Calculated properties

* In2Ga3As5 (R3m), (11-20)-oriented surface, t_film = 4.2 Å: DFT-PBE electron affinity 3.68 eV
* GaAl2P3 (P3m1), (11-20)-oriented surface, t_film = 7.7 Å: WC electron affinity 4.40 eV
* α-germanium selenide, free-standing 2D crystal, 1 layer thick: HSE06@PBE electron affinity 3.18 eV; vs experimental value: GeSe (Pnma): electron affinity 4.27 eV (ionisation energy less the band gap)
* chalcopyrite beryllium silicon nitride, (110)-oriented surface, t_film = 7.2 Å: DFT-PBE electron affinity 3.74 eV
* Zn2STe (R3m), (11-20)-oriented surface, t_film = 8.2 Å: DFT-PBE electron affinity 3.70 eV
* PbSiCS (R3m), free-standing 2D crystal, 1 layer thick: PBEsol+D3 (remark: doubtful) electron affinity 3.73 eV
* Sb2SSeTe (R3m), free-standing 2D crystal, 3-layer slab: PBE+D3(BJ) (remark: doubtful) electron affinity 4.50 eV
* Sc2SnO5, (001)-oriented slab, thickness ≈ 10 Å, indices referred to the ordered cell: DFT-PBE electron affinity 2.04 eV
* cubic diamond (carbon), (111)-oriented surface, H-terminated 10.3 Å slab: DFT-PBE electron affinity 0.82 eV
* SrPbCl4, (11-20)-oriented slab, thickness ≈ 8 Å, indexed as {110} in the underlying cubic cell, Hg substituted for the outermost Pb: DFT-PBE electron affinity 4.10 eV
* WMoSe4 (C2/m), sheet, 2 layers: DFT-PBEsol electron affinity 3.93 eV
* Pb5SnO6 (Pm), free-standing 2D crystal, 1 layer thick: rVV10 (remark: doubtful) electron affinity 2.16 eV
* In5As3Sb2 (Imm2), (100) surface, 9.0 Å film: revPBE electron affinity 3.89 eV
* 3R-CuYO2, (11-20)-oriented surface, t_film = 5.3 Å: DFT-PBE electron affinity 1.91 eV
* chalcopyrite silver gallium sulfide (I-42d), (110)-oriented surface, t_film = 8.2 Å: DFT-PBE electron affinity 4.38 eV
* In2AlAs3 (Imm2), (010)-oriented surface, t_film = 18.9 Å: DFT (LDA) electron affinity 4.50 eV
* In2Sb6Se6TeS5, free-standing 2D crystal: HSEsol (remark: doubtful) electron affinity 4.41 eV
* yttrium niobate (P21), (100)-oriented surface, t_film = 10.2 Å: DFT-PBE electron affinity 4.17 eV
* rock-salt rubidium chloride, (001)-oriented surface, t_film = 13.1 Å: DFT-PBEsol electron affinity 1.25 eV; vs experimental value: RbCl (Fm-3m): electron affinity 0.5 eV (film, photoelectric yield with synchrotron radiation)
* rhombohedral indium oxide, (0001)-oriented surface, t_film = 7.4 Å: DFT-PBE electron affinity 5.08 eV; vs experimental value: In2O3 (Ia-3): electron affinity 4.5 eV
* Pb2SnSeTe2 (P-3m1), (10-10)-oriented surface, t_film = 15.7 Å: r2SCAN+rVV10 electron affinity 3.85 eV
* K2NaCl3 (I4/mmm), (110) surface, 6.2 Å film: DFT (LDA) electron affinity 1.89 eV
* zinc-blende gallium arsenide, (110)-oriented surface, t_film = 8.0 Å: DFT (LDA) electron affinity 4.12 eV; vs experimental value: electron affinity 4.07 eV (single crystal, (110) face, photoelectric threshold minus gap)
* CdZn4STe4 (Imm2), (100) surface, 6.5 Å film: DFT-PBE electron affinity 3.66 eV
* Ge2Sb4SeTe7 (Cm), free-standing 2D crystal, 1 layer thick: r2SCAN+rVV10 (remark: doubtful) electron affinity 4.22 eV
* GaAlN2, (11-20)-oriented slab, approximately 8 Å thick, with In on the outermost Ga sites: RPBE electron affinity 3.63 eV
* WMoS2Se2 (Pm), free-standing 2D crystal, 1 layer thick: DFT (LDA) (remark: doubtful) electron affinity 4.53 eV
* rhombohedral Sb (R-3m), (0001) surface, 3.7 Å film: DFT-PBE electron affinity 4.11 eV
* SnGeS2 (Pmc21), free-standing 2D crystal, 2-layer slab: rev-vdW-DF2 (remark: doubtful) electron affinity 4.11 eV
* GaBSb2 (R3m), (11-20)-oriented surface, t_film = 4.0 Å: DFT-PBEsol electron affinity 3.94 eV
* orthorhombic tridymite (silica) (C2221), (110)-oriented surface, t_film = 4.4 Å: DFT (LDA) electron affinity 3.30 eV; vs experimental value: SiO2 (phase not stated): electron affinity 0.9 eV
* Sc2In2AlN5 (Imm2), (010)-oriented surface, t_film = 4.6 Å: DFT-PBE electron affinity 3.32 eV